{"formula": "HfSTe", "sg": "F-43m", "xc": "GGA-PBE", "remark": "doubtful", "mean atomic volume [Å³ per atom]": 28.3}
{"formula": "LaScB2O6", "sg": "R-3", "xc": "MACE-MPA-0 (machine-learned potential)", "mean atomic volume [Å³ per atom]": 12.0}
{"formula": "TiCo₂PtSi₄ (titanium cobalt platinum silicide)", "sg": "Pm", "case": "-1% uniaxial deformation along [100]", "xc": "GGA-PBE", "mean atomic volume [Å³ per atom]": 13.6}
{"formula": "GeSi4", "sg": "R3m", "case": "-2% uniaxial strain along [0001]", "xc": "GFN1-xTB (tight binding)", "mean atomic volume [Å³ per atom]": 22.2}
{"formula": "alpha-ZrSi", "case": "-2.4% equibiaxial strain in (001)", "observed": "unstrained ZrSi (Pnma): volume 17.41 Å³/atom (diffraction)", "xc": "PET-MAD-S 1.6 (machine-learned potential)", "mean atomic volume [Å³ per atom]": 17.0}
{"formula": "Al7Te10", "sg": "R32", "xc": "PET-OMat-S (machine-learned potential)", "mean atomic volume [Å³ per atom]": 34.2}
{"formula": "PbCd₅S₂Se₄", "sg": "Cm", "xc": "GGA-PBEsol", "mean atomic volume [Å³ per atom]": 28.5}
{"formula": "Cd₂CrO₄ (cadmium chromium oxide)", "sg": "I4/mmm", "xc": "MACE-MPA-0 (machine-learned potential)", "mean atomic volume [Å³ per atom]": 12.2}
{"formula": "Sc₂Si₂O₇", "sg": "P2₁/m", "observed": "Sc2Si2O7 (C2/m): volume 11.47 Å³/atom (diffraction)", "xc": "MACE-MPA-0+D3(BJ) (machine-learned potential)", "mean atomic volume [Å³ per atom]": 11.3}
{"formula": "Tb₂Fe₁₇C (terbium iron carbide)", "sg": "C2/m", "xc": "GGA-PBE", "mean atomic volume [Å³ per atom]": 13.1}
{"formula": "InGaAlP₃ (indium gallium aluminum phosphide)", "sg": "Cm", "case": "-1.6% equibiaxial strain in (100)", "xc": "GGA-PBEsol", "mean atomic volume [Å³ per atom]": 21.4}
{"formula": "MoSeTe", "sg": "P6₃mc", "case": "+1% equibiaxial strain in (0001)", "xc": "PET-OMat-S+D3(BJ) (machine-learned potential)", "mean atomic volume [Å³ per atom]": 22.2}